Task: estimate the r2SCAN+rVV10 result for orthorhombic strontium vanadium oxide SrV₂O₅ (space group Pmmn).
Answer: ΔE_f -2.97 eV/atom

Q: What does r2SCAN give for the (211) surface of zinc-blende CdSe (space group F-43m)?
A: The specific surface energy is 0.52 J/m².

Q: What does r2SCAN+DMFT at 600 K with a fixed double counting, paramagnetic give for cubic intermetallic Fe₂IrGa (space group F4̄3m) (double counting: fixed, kelvin: 600)?
A: The charge gap of the paramagnetic DMFT solution is 0.0 eV, the maximum single-axis long-lived local moment of the paramagnetic phase from DMFT is 2.53 μB and the largest equal-time local moment ⟨m_z²⟩^(1/2) from dynamical mean-field theory (DMFT) is 2.78 μB.

Task: estimate the r2SCAN result for the (102) surface of ZrTiN (space group Pmmn).
Answer: WF 3.56 eV

In the lab, Tl2SnAs2S6 (P-3) shows a band gap of 1.68 eV (powder, diffuse reflectance).
Task: estimate the HSE06 result for erniggliite (Tl₂SnAs₂S₆).
Answer: calculated E_gap 1.67 eV

Q: What does r2SCAN+U give for K2FeF5 (space group Pnma)?
A: The ΔE_f is -2.92 eV/atom.

Q: What does learned potential, on a structure that it relaxed and DFT didn't give for rhombohedral intermetallic Pd₃CuGa₄ (101̄1) (space group R3)?
A: The CO adsorption energy from a machine learning potential (structure relaxed with that potential, not DFT) is -0.86 eV.

Q: What does r2SCAN give for Zn2GeSiN4 (space group Pmn21)?
A: The ρ_calc is 5.54 g/cm³, the E_compound − E_competing phases is 40 meV per atom and the atomization energy per atom is 4.44 eV/atom.

Task: estimate the r2SCAN result for orthorhombic titanium diarsenide (100) (space group Pnnm).
Answer: WF 4.45 eV

Task: estimate the the study of doping limits (r2SCAN, against HSE06's band edges) result for La4Nd4O7S4 (space group Cm).
Answer: n-type doping limit below the CBM 0.171 eV and E_pin(p-type) − E_VBM 0.03 eV

Task: estimate the r2SCAN result for rhombohedral scandium molybdenum oxide Sc₃MoO₆ (112̄3) (space group R3̄) (remark: may be polar).
Answer: specific surface energy 1.50 J/m²

Task: estimate the r2SCAN result for tetragonal copper iron sulfide Cu₄FeS₄ (space group I4̄2m).
Answer: maximum local magnetic moment 3.21 μB, μ_0M 0.31 T, absolute value of the spin polarization at E_F 100 % and energy gain of the FM state over the most stable alternative spin configuration 50 meV per magnetic atom

Experiment gives CaSe (Fm-3m) a formation enthalpy of -88 kcal/mol (298 K).
Q: What does r2SCAN+rVV10 give for rock salt calcium selenide (space group Fm3̄m)?
A: The ΔE_f is -2.34 eV/atom.

Q: What does r2SCAN give for cubic platinum gallium tin antimonide Pt₈Ga₇Sn₈Sb (space group F4̄3m)?
A: The ρ_calc is 10.62 g/cm³, the E_compound − E_competing phases is 19 meV per atom, the atomization energy per atom is 4.43 eV/atom and the electronic density of states at the Fermi level N(E_F) is 0.25 per eV per atom.

Q: What does learned potential, on a structure that it relaxed and DFT didn't give for the (10-14) surface of Hf2CN (space group R-3m)?
A: The CO adsorption energy from a machine learning potential (structure relaxed with that potential, not DFT) is -0.61 eV.

Task: estimate the r2SCAN result for Nb48Si15Sb (space group P1).
Answer: ΔE_f -0.46 eV/atom